DFT results

Task: estimate the r²SCAN result for a (110) surface slab of Cu4MnPd4 (around 11 Å in thickness, indices relative to the ordered structure's axes).
Answer: magnetic moment 0.51 μB/atom

Q: What does GAM give for the (110) face of O4SnV [I4_1md, tetragonal] (t_film = 9.2 Å)?
A: The magnetic moment is 0.17 μB/atom.

Q: What does SOGGA give for inverse Heusler Mn2CoAl [F-43m] (remark: doubtful)?
A: The magnetic moment is 0.50 μB/atom.
Experiment gives it a saturation moment per atom of 0.515 μB (polycrystal, 5 K, SQUID VSM magnetisation).

Task: estimate the HSE result for BaIr2O9Sr3 [P-3m1, trigonal].
Answer: magnetic moment 0.27 μB/atom

Task: estimate the r²SCAN+rVV10 result for the (110) face of CoFeNi3 [I4mm, tetragonal] (t_film = 6.9 Å).
Answer: magnetic moment 1.42 μB/atom

Q: What does GGA-PBEsol give for a (10-10) surface slab of IrLa3Ni2Zn3 (thickness: approx. 12 Å, indexing: ordered cell, substitution: Ce for outermost La)?
A: The magnetic moment is 0.09 μB/atom.

Task: estimate the r²SCAN result for a (110) surface slab of CrRh4 (thickness ≈ 13 Å, indexed as {210} in the underlying cubic cell, Ir substituted for the outermost Rh) (remark: doubtful).
Answer: magnetic moment 0.26 μB/atom

Task: estimate the HSE result for Co4Fe4Pt [Imm2, orthorhombic].
Answer: magnetic moment 2.23 μB/atom

Q: What does GGA-PBEsol give for the (010) face of C4FeSc3 [Immm, orthorhombic] (t_film = 6.5 Å)?
A: The magnetic moment is 0.08 μB/atom.

Q: What does r²SCAN give for Pd7PtRu [Imm2, orthorhombic] (remark: doubtful)?
A: The magnetic moment is 0.66 μB/atom.

Task: estimate the HSE result for a two-dimensional structure of FMnS5 [P1, triclinic] (thickness of 2 layers).
Answer: magnetic moment 0.51 μB/atom

Q: What does r²SCAN give for Fe3Pt [P6_3/mmc, hexagonal]?
A: The magnetic moment is 2.31 μB/atom.
Measurements on Fe3Pt (Cu3Au (L1_2) type, ordered, Pm-3m) find a saturation moment per atom of 2.2 μB (extrapolated to 0 K, magnetization).

Task: estimate the r²SCAN result for the (110) face of BaCuMnSe3 [Cmcm, orthorhombic] (t_film = 11.4 Å).
Answer: magnetic moment 0.67 μB/atom

Task: estimate the SOGGA result for Al6Co5IrTa4 [Fmm2, orthorhombic].
Answer: magnetic moment 0.15 μB/atom

Q: What does GGA-PBEsol give for the (11-20) face of CoFe7 [P-6m2, hexagonal] (t_film = 3.6 Å) (remark: doubtful: the cells may differ in a second way, such as a distortion that only some of them made, so their differences needn't come from the stated change)?
A: The magnetic moment is 2.65 μB/atom.

Q: What does r²SCAN give for the (100) face of Si2VZr2 [P4/mbm, tetragonal] (t_film = 6.6 Å)?
A: The magnetic moment is 0.62 μB/atom.

Task: estimate the rVV10+SOC result for GeTiTe3 [R-3].
Answer: magnetic moment 0.04 μB/atom

Q: What does HSE give for F6NaRb2Ru [Fm-3m, cubic]?
A: The magnetic moment is 0.10 μB/atom.

Q: What does MS0 give for CsRbMnI6 [F-43m]?
A: The magnetic moment is 0.33 μB/atom.

Q: What does r²SCAN give for the (110) face of CrCs2F6 [Fm-3m, cubic] (t_film = 9.4 Å)?
A: The magnetic moment is 0.22 μB/atom.

Task: estimate the DFT-LDA result for CoFe3Ta2 [P6_3/mmc, hexagonal].
Answer: magnetic moment 0.68 μB/atom

Q: What does LDA+U give for a sheet of Li2UBr6 [P-31c] (2 layers) (remark: not the ground state)?
A: The magnetic moment is 0.22 μB/atom.

Task: estimate the HISS result for a two-dimensional structure of I6Mg2Mn [P-31m, trigonal] (thickness of 2 layers).
Answer: magnetic moment 0.56 μB/atom

Q: What does r²SCAN give for the (10-10) face of GaRuU [P-62m, hexagonal] (t_film = 11.6 Å)?
A: The magnetic moment is 0.75 μB/atom.